DFT results

The (0001) surface plane of Sn2MgAs2 (space group R-3m) was studied in r2SCAN+rVV10, where its WF equals 4.0 eV.

Within r2SCAN, the (001) surface plane of Ag3Ca4Li (space group Pmm2) (remark: on the first side of (001), next to Ca and Li) is found to have a dissociation barrier of adsorbed NH3 (r2SCAN) of 1.01 eV, a NH3 dissociation barrier starting from the gas-phase molecule at the r2SCAN level of 0.25 eV, an E_ads(dissociated NH3, adjacent fragments, r2SCAN) of -2.17 eV and a TS energy for NH3 bond scission calculated with the r2SCAN meta-GGA of 0.246 eV.

Within DD-r2SCANH with spin-orbit coupling, Ge2ON2 (space group Cmc2_1) is found to have a calculated band gap of 5.6 eV.

Experiment gives CdTiO3 (R-3) a band gap of 3.98 eV (film, 125.07 nm, UV-Vis transmission). ilmenite cadmium metatitanate (space group R-3) was studied in r2SCAN, where its calculated band gap equals 3.5 eV.

Within an optimally tuned hybrid (PBE-based), wurtz-stannite CdLi2GeO4 is found to have an optimally tuned short-range exact-exchange fraction of 29.6 % and a position variance ⟨r²⟩ − ⟨r⟩² of the tuning Wannier function of 1.02 Å².

Within the study of adsorption in HSE06 (starting from r2SCAN's structures), the (10-10) surface plane of Zr4GaN3 (space group P6_3/mmc) is found to have an E_ads(H) from HSE06 of -0.75 eV, an E_ads(N) from HSE06 of -1.73 eV and a HSE06 adsorption energy difference ΔE_H* − ΔE_N* of 0.98 eV.

In the lab, MoNiBa2O6 (Fm-3m) shows a volume of 13.03 Å³/atom (diffraction). Within r2SCAN+U, double perovskite MoNiBa2O6 is found to have a V/N of 13 Å^3/atom.

Within RPBE, the (01-15) surface plane of Ga2CuLi2 (space group R-3m) (remark: on (01−15), C next to Ga and Li, O to Li) is found to have a RPBE energy barrier for dissociative chemisorption of CO(g) of 0.70 eV, a dissociation barrier of adsorbed CO (RPBE) of 1.01 eV and a DFT-RPBE transition state energy for dissociative chemisorption of CO of 0.70 eV.

Within r2SCAN, Ga2Ti6O (space group Fm-3m) is found to have a formation enthalpy of -0.9 eV/atom.

Within r2SCAN, Ga3Nb5B (space group P6_3/mcm) is found to have a modulus of rigidity (G) of 127 GPa and a Young modulus of 311 GPa.

Within r2SCAN, antiperovskite AlSc3C (space group Pm-3m) is found to have a modulus of rigidity (G) of 90 GPa and a Young modulus of 211 GPa.

Fe3Zn5 (space group Cmmm) was studied in r2SCAN, where its formation enthalpy equals 0.0 eV/atom.

discandium trisulfide (space group Fddd) was studied in r2SCAN, where its incompressibility equals 62 GPa.

Al5Ni2Nd (space group Immm) was studied in r2SCAN, where its V/N equals 17 Å^3/atom.

The (331) surface plane of V2In2O7 (space group Fd-3m) was studied in r2SCAN, where its specific surface energy equals 0.9 J/m^2.

The (30-1) surface plane of Cd2Si2AsP3 (space group C2) was studied in r2SCAN, where its specific surface energy equals 0.8 J/m^2.

MoScO2 (space group C2/c) was studied in r2SCAN+U, where its magnetization M equals 0.0 Bohr magnetons per atom.

AlMgLiH6 (space group P321) was studied in the Bethe-Salpeter equation (on r2SCAN's bands), where its BSE-calculated electron–hole binding energy of the lowest-lying spin-singlet exciton equals 0.465 eV, its offset above S_1 of the lowest singlet exciton that is not optically dark equals 0.000 meV and its exciton singlet–triplet splitting equals 158.4 meV.

Within r2SCAN, InGd3O6 (space group Ia-3) is found to have a magnetization M of 0.0 Bohr magnetons per atom.

Within r2SCAN, Ni2Se (space group Cmcm) is found to have a formation enthalpy of -0.2 eV/atom.

In the lab, Co2Si (Pnma) shows a formation enthalpy of -115.4 kJ/mol. Within r2SCAN, dicobalt silicide (space group P-62m) is found to have a formation enthalpy of -0.3 eV/atom.

Within HSE06, pyroxene-type iron metagermanate is found to have a calculated direct band gap of 1.81 eV, a calculated density of 5.09 g/cm3 and a decomposition energy ΔE_d (compound minus competing phases) of 1 meV/atom.

Within r2SCAN+rVV10, AuZnB4C16N16 (space group C2/m) is found to have a largest local moment of 0.57 μB, a magnetization of 0.00 T and an energy of the lowest non-ferromagnetic order relative to the ferromagnetic state of -2 meV per magnetic atom.

Within G₀W₀@r2SCAN (with r2SCAN's spin-orbit coupling added), SrIn2Te2Se2 (space group F222) is found to have a calculated spin-orbit-corrected G0W0 minimum direct gap of 2.74 eV and a calculated difference between the direct and fundamental band gaps (G0W0+SOC) of 0.37 eV.